Task: estimate the PBE result for the WC-type NbN(11-20) surface (5.9 Å film).
Answer: D(E) averaged from about 0.2 eV below to about 0.2 eV above EF 0.609 states/eV per atom

Task: estimate the PBE result for a Sn_Si center in tetragonal FeNb4Si [P4/mcc, no. 124] (1 in 4).
Answer: D(E) averaged from about 0.4 eV below to about 0.4 eV above EF 1.012 states/eV per atom

Task: estimate the PBEsol result for an In_Sn center (next to 1 Ge and 3 Sn) in monoclinic Sn2Ge3 [Cm, no. 8] (12.5% In).
Answer: length of lattice vector a 22.29 Å, cell length b 4.171 Å, cell parameter along the c axis 6.077 Å, avg. dopant–NN distance (4 neighbors) 2.740 Å and ΔV/V (per-atom volumes) -0.525 %

Measurements on Sb2Se3 (Pnma) find an electron affinity of 4.15 eV.
Task: estimate the PBE+D3(BJ) result for a sheet of Sb2Se3 [Pnma] (2 layers).
Answer: electron affinity 4.23 eV

Q: What does r²SCAN give for rhombohedral InGdN2 [R-3m, no. 166]?
A: The enthalpy of formation is -0.90 eV atom⁻¹.

Experiment gives HGaO2 (Pnma) a band gap of 5.27 eV (film).
Q: What does PBEsol give for the α-HGaO2(010) surface [Pnma, no. 62] (6.0 Å film)?
A: The theoretical electronic band gap is 2.96 eV.

Task: estimate the PBEsol+D3 result for a Ge_P center in rhombohedral Al2NP [R3m, no. 160] (7.69% Ge) (remark: doubtful).
Answer: total magnetization of the cell 0.436 μB and largest on-site spin moment 0.099 μB

Q: What does PBEsol give for GeSi2 [P3m1]?
A: The length of lattice vector a is 3.903 Å, the cell parameter along the c axis is 9.547 Å, the calculated density is 3.397 g/cm³, the mean nearest-neighbor separation is 2.378 Å and the minimum pair distance r_min (H atoms omitted) is 2.352 Å.

Q: What does MACE-MPA-0 (machine-learned potential) give for the B33 NiZr(110) surface [Cmcm, no. 63] (6.3 Å film)?
A: The surface energy γ is 1.87 J/m^2.

Task: estimate the PBE0@PBE result for the (11-20) surface of Cd2SSe [P3m1] (8.4 Å film).
Answer: electron affinity 3.67 eV

Q: What does PBE give for tetragonal ZrHfN2 [P4/mmm, no. 123]?
A: The enthalpy of formation is -1.76 eV atom⁻¹.

Task: estimate the MACE-MPA-0 (machine-learned potential) result for orthorhombic Sb2NbAsO10 [Amm2, no. 38].
Answer: frequency of the highest optical mode at Γ in the computed cell 885.2 cm^-1